Computed values

ZrNbN2 (space group P4/mmm) was studied in PET-OMAD-S (machine-learned potential), where its enthalpy of formation equals -1.56 eV atom⁻¹. ordered Ta0.5Nb0.5MoS4 (space group Pm) (1/1 superlattice) was studied in DFT (LDA) (remark: doubtful: it includes the strain energy of another functional's geometry), where its enthalpy of formation equals -1.25 eV atom⁻¹. Co2Ni2SiGe3 (space group Pm) (1 + 1 superlattice) was studied in DFT (PBE), where its enthalpy of formation equals -0.33 eV atom⁻¹. CdZnSSe (space group R3m) was studied in PBE+D3(BJ), where its enthalpy of formation equals -0.67 eV atom⁻¹. YPtZn intermetallic (space group I4mm) was studied in PET-OMAD-S (machine-learned potential), where its enthalpy of formation equals -0.76 eV atom⁻¹. Within PET-OMat-S (machine-learned potential), vacancy-ordered double perovskite Rb2SnCl6 (space group Fm-3m) is found to have an enthalpy of formation of -1.68 eV atom⁻¹. Experiment gives Rb2SnCl6 (Fm-3m) a formation enthalpy of -1529 kJ/mol (powder, 298 K, solution calorimetry). Within DFT (PBEsol), palladium cobalt nickel silicide (Pd2CoNiSi4) (space group P21/m) (2/2 superlattice) is found to have an enthalpy of formation of -0.54 eV atom⁻¹. beryllium yttrium niobium germanide (Be2YNbGe2) (space group P-3m1) was studied in DFT (PBE), where its enthalpy of formation equals -0.48 eV atom⁻¹. Within DFT (LDA), Cd4SSeTe2 (space group Pm) (remark: doubtful: it includes the strain energy of another functional's geometry) is found to have an enthalpy of formation of -0.42 eV atom⁻¹. YNiCo intermetallic (space group Imma) was studied in MACE-MPA-0 (machine-learned potential), where its enthalpy of formation equals -0.28 eV atom⁻¹. ordered Sr0.5Ca0.5H2 (space group P4/mmm) (1/1 superlattice) was studied in DFT (PBE), where its enthalpy of formation equals -0.53 eV atom⁻¹. Within BLYP, Ti4CoNiCu2 intermetallic (space group P4mm) (1/1 superlattice) (remark: doubtful: it includes the strain energy of another functional's geometry) is found to have an enthalpy of formation of -0.18 eV atom⁻¹. copper zinc tin sulfide (Cu2ZnSnS4) (space group I-4) was studied in PW91, where its enthalpy of formation equals -0.53 eV atom⁻¹. Experimentally, it has a formation enthalpy of -467.6 kJ/mol, or -0.6058 eV/atom. In2Al2PNSb2 (space group P3m1) (1 + 1 superlattice) was studied in MACE-MPA-0 (machine-learned potential), where its enthalpy of formation equals -0.12 eV atom⁻¹. ordered Cd0.75Zn0.25Te0.25S0.25Se0.5 (space group Pm) (3/3 superlattice) was studied in PET-OMAD-S+D3(BJ) (machine-learned potential) (remark: doubtful: the cells may differ in a second way, such as a distortion that only some of them made, so their differences needn't come from the stated change), where its enthalpy of formation equals -0.48 eV atom⁻¹. lanthanum scandium aluminum oxide (La2ScAlO6) (space group P4/mmm) (1/1 superlattice) was studied in DFT (r2SCAN), where its enthalpy of formation equals -3.62 eV atom⁻¹. Within DFT (LDA), C2 Mo1 Si1 (space group P63mc) is found to have an enthalpy of formation of 0.29 eV atom⁻¹. Within PBE+D3(BJ), ordered W0.5Mo0.5SeS (space group P3m1) (2/2 superlattice) is found to have an enthalpy of formation of -0.80 eV atom⁻¹. Within PBE+D3, Hg1 Pb1 S1 Te1 (space group P3m1) (remark: doubtful: it includes the strain energy of another functional's geometry) is found to have an enthalpy of formation of -0.24 eV atom⁻¹. Within SCAN, potassium niobium oxide (KNbO3) (space group P4mm) (remark: doubtful: it includes the strain energy of another functional's geometry) is found to have an enthalpy of formation of -2.85 eV atom⁻¹. Measurements on KNbO3 (orthorhombic perovskite, Amm2) find a formation enthalpy of -1336 kJ/mol (powder, 298 K, oxide melt solution calorimetry with thermochemical cycle). Within DFT (PBE), ordered ZrGe0.5Si0.5S (space group P-4m2) (remark: doubtful: it includes the strain energy of another functional's geometry) is found to have an enthalpy of formation of -1.22 eV atom⁻¹. tungsten germanide (WGe2) (space group I4/mmm) was studied in DFT (PBE), where its enthalpy of formation equals 0.07 eV atom⁻¹. A sheet of Hf1 S1 Te1 was studied in PET-MAD-S 1.6 (machine-learned potential) (remark: doubtful: it includes the strain energy of another functional's geometry), where its enthalpy of formation equals -1.16 eV atom⁻¹. Within DFT (LDA), Ti2SSe2Te (space group Pm) (remark: doubtful: it includes the strain energy of another functional's geometry) is found to have an enthalpy of formation of -0.99 eV atom⁻¹.